Computed values

According to PBEsol, RhCo6 (space group I4/mmm) has a lattice constant a of 2.520 Å and a lattice constant c of 24.18 Å. According to r2SCAN, a chromium substitutional on manganese in FeMn2V3 (space group P4/mmm) (1 in 8) (remark: doubtful) has a lattice constant a of 2.975 Å, a lattice constant c of 8.942 Å, a mean distance from the doped site to its 8 nearest neighbours of 2.582 Å and a change in volume per atom of -0.919 %. According to r2SCAN, TiCuAl2 (space group P4/mmm) has a lattice constant a of 2.867 Å, a lattice constant c of 7.027 Å, a density of 4.754 g/cm³, a mean distance to the nearest neighbour of 2.624 Å and a mean distance from Cu to its 12 nearest neighbours of 2.663 Å. At the r2SCAN level, Au2YMg (space group P63/mmc) shows a lattice constant a of 4.636 Å, a lattice constant c of 9.049 Å, a density of 10.00 g/cm³, a mean distance to the nearest neighbour of 2.848 Å and a shortest distance between two atoms of 2.786 Å. According to HSE06, MoCa2O5 (space group C2) has a lattice constant a of 10.46 Å, a lattice constant b of 4.361 Å and a lattice constant c of 6.427 Å. At the r2SCAN level, a cadmium substitutional on lithium (site 1 of 2) in ZnLi2GeSe4 (space group Pc) (1 in 8) shows a lattice constant a of 6.646 Å, a lattice constant b of 6.960 Å, a lattice constant c of 10.58 Å, a mean distance from the doped site to its 4 nearest neighbours of 2.669 Å and a change in volume per atom of 1.677 %. At the r2SCAN level, Pd7Pt5 (space group Cm) shows a lattice constant a of 11.73 Å, a lattice constant b of 3.927 Å and a lattice constant c of 8.753 Å. At the HSE06 level, C substituting for N (next to 3 B) in AlB4N5 (space group Imm2) (1 in 25) shows a lattice constant a of 2.654 Å, a lattice constant b of 13.36 Å, a lattice constant c of 3.763 Å, a mean distance from the doped site to its 3 nearest neighbours of 1.592 Å and a change in volume per atom of 0.692 %. At the r2SCAN level, La substituting for Sc (next to 8 Al) in Sc4AgAl3 (space group Pmmm) (1 in 16) shows a lattice constant a of 3.441 Å, a lattice constant b of 4.822 Å, a lattice constant c of 9.648 Å, a mean distance from the doped site to its 8 nearest neighbours of 3.125 Å and a change in volume per atom of 2.533 %. As measured, K3Na3Nb8P5O35 (R32) has a = 8.961, c = 30.204 Å (diffraction). According to PBEsol, K3Na3Nb8P5O35 (space group R32) has a lattice constant a of 9.008 Å and a lattice constant c of 30.38 Å. According to r2SCAN, a selenium substitutional on sulfur (site 1 of 5) in SnPb2Mg2S5 (space group R3m) (1 in 15) has a lattice constant a of 3.978 Å, a lattice constant c of 49.97 Å, a mean distance from the doped site to its 6 nearest neighbours of 2.894 Å and a change in volume per atom of 0.874 %. At the r2SCAN level, Ti2VSi2 (space group P4/mbm) shows a lattice constant a of 6.450 Å and a lattice constant c of 3.476 Å. According to r2SCAN, a mercury substitutional on aluminum (next to 1 As and 3 Sb) in ordered In0.25Al0.75As0.25Sb0.75 (space group Pm) (1 in 12) has a lattice constant a of 7.567 Å, a lattice constant b of 4.326 Å, a lattice constant c of 7.600 Å, a mean distance from the doped site to its 4 nearest neighbours of 2.758 Å and a change in volume per atom of 0.751 %. According to r2SCAN, NiRu2Y3 (space group P4/mmm) has a lattice constant a of 3.404 Å, a lattice constant c of 10.05 Å, a density of 7.523 g/cm³, a mean distance to the nearest neighbour of 2.914 Å and a mean distance from Y to its 8 nearest neighbours of 2.933 Å. At the r2SCAN level, a vanadium substitutional on molybdenum in MoNbGe4 (space group C2/m) (1 in 6) shows a lattice constant a of 9.000 Å, a lattice constant b of 3.345 Å, a lattice constant c of 6.700 Å, a mean distance from the doped site to its 10 nearest neighbours of 2.714 Å and a change in volume per atom of -0.225 %. At the r2SCAN+D3(BJ) level, Bi substituting for Te (site 2 of 3) in WMo3Se5Te3 (space group Pm) (1 in 6) shows a lattice constant a of 5.847 Å, a lattice constant b of 3.385 Å, a lattice constant c of 13.51 Å, a mean distance from the doped site to its 3 nearest neighbours of 2.874 Å and a change in volume per atom of -0.021 %.